PbCl2F3I (space group Cmce), at 0.5 gigapascals
functional: rVV10
mean density of states in a window of roughly ±0.4 eV centred on EF: 0.411 states/eV per atom

PdTiGe (space group P-62m), +1.6% uniaxial deformation along [0001]
functional: HSE12s
computed E_gap: 0.00 eV

Lu5CSe4 (space group I4/m)
functional: DFT (r2SCAN)
enthalpy of formation: -1.66 eV per atom

Cd3BeS2Te2 (space group R3m)
functional: DFT (r2SCAN)
remark: doubtful
average high-frequency dielectric constant: 6.555
direction-averaged n(0): 2.560

Zr2CuSb3 (space group P-4m2), +1% equibiaxial strain in (001)
functional: DFT (LDA)
mean atomic volume: 21.3 A^3/atom
observed: unstrained Zr2CuSb3 (P-4m2): volume 22.51 Å³/atom (diffraction)

In2TeSe (space group Fmmm)
functional: vdW-DF-cx
enthalpy of formation: -0.38 eV per atom

Zn4AuCuPt2La2 (space group P-4m2), +1.5% uniaxial deformation along [110]
functional: PET-OMAD-S (machine-learned potential)
E(ε) − E(0): 0.488 meV atom⁻¹
uniaxial tensile stress (negative in compression): 0.530 GPa

GaHgSbSe (space group R3m)
functional: r²SCAN50
computed minimum direct band gap: 2.436 eV

w-AlN
functional: HSEsol
electron effective mass m*: 0.30 m_e

Zn2CuLaSi (space group Imm2), in the LaAuZn2Si lattice
functional: vdW-DF-cx
mean density of states in a window of roughly ±0.2 eV centred on EF: 0.392 states/eV per atom

Ni2LiIO6 (space group R3)
functional: DFT (r2SCAN)
largest on-site spin moment: 1.634 μB

NiTi7 (space group Im-3m)
functional: MEAM (force field)
remark: without LO-TO splitting
maximum zone-center phonon frequency (no LO-TO splitting): 243 1/cm